Ta5Mo3 (Pmm2) by optB88-vdW => N(E) within ~0.4 eV of EF 0.875 states/eV per atom
2H-BaNiO3, substitutional arsenic impurity at the nickel site (AsNi), site fraction 1/6 by GGA-PBEsol => substitution energy E_sub -1.48 eV
CsCuCdSe2 (Cmme) by GGA-PBEsol => formation energy per atom -0.65 eV atom⁻¹
Ge4SiC (I-4m2), substitutional antimony impurity at the germanium site (SbGe) (next to 2 C and 2 Ge), site fraction 1/20 by HSE => N(E) within ~0.4 eV of EF 0.095 states/eV per atom
Gd2O3 (Ia-3), Er substituting for Gd (site 2 of 2), 1 in 16 by r2SCAN0 => calculated highest occupied to lowest unoccupied eigenvalue gap 6.060 eV, total magnetic moment per cell 108 Bohr magnetons, largest single-site spin moment (m_max) 6.897 Bohr magnetons
Hf2PdCu2 (P4/mbm), (100) surface plane, d_slab = 6.8 Å by r²SCAN => N(E) within ~0.2 eV of EF 0.835 states/eV per atom
PtPd8 (I4/mmm), (001) surface, 7.8 Å film by optB88-vdW (remark: doubtful: it includes the strain energy of another functional's geometry) => E_surf 1.85 J/m2
Mg14InSn (P4/mmm), neutral Mg interstitial, 32-atom cell by GGA-PBEsol => N(E) within ~0.4 eV of EF 0.405 states/eV per atom
MoCr8, (101)-oriented film, parent-cubic {310} orientation, thickness of about 8 Å, with replacement of the outermost chromium by tungsten by HLE17 => N(E) within ~0.2 eV of EF 1.107 states/eV per atom
LiAgGa2Se4 (I-4), substitutional tellurium impurity at the selenium site (TeSe), site fraction 1/20 by MACE-MPA-0 (machine-learned potential) => substitution energy E_sub 0.54 eV
Mo4Rh5Zn (P4/mmm), (101) surface plane, d_slab = 8.1 Å by HISS => N(E) within ~0.2 eV of EF 0.574 states/eV per atom
Pt2ZnAu (C2/c) by r²SCAN => calculated density 17.57 g/cm³, mean distance to the closest neighbouring atom 2.682 Å, cell length a 5.554 Å, b lattice parameter 11.01 Å, lattice constant c 4.855 Å, conventional-cell β 123.8 degrees
NiAu2In (I4/mmm) by HISS => calculated band gap 0.00 eV
W7Mo (R-3m), substitutional tantalum impurity at the molybdenum site (TaMo), site fraction 1/4 by GGA-PBEsol => N(E) within ~0.4 eV of EF 0.521 states/eV per atom
Li3TaO4 (Pmn2_1) by HSE => calculated band gap 7.03 eV; vs experiment: Li3TaO4 (alloy, Fm-3m): band gap 4.65 eV
BaLa2PdO5 (P4/mbm), substitutional indium impurity at the palladium site (InPd), site fraction 1/4 by PBEsol+U => total magnetic moment per cell 1 Bohr magnetons, largest single-site spin moment (m_max) 0.595 Bohr magnetons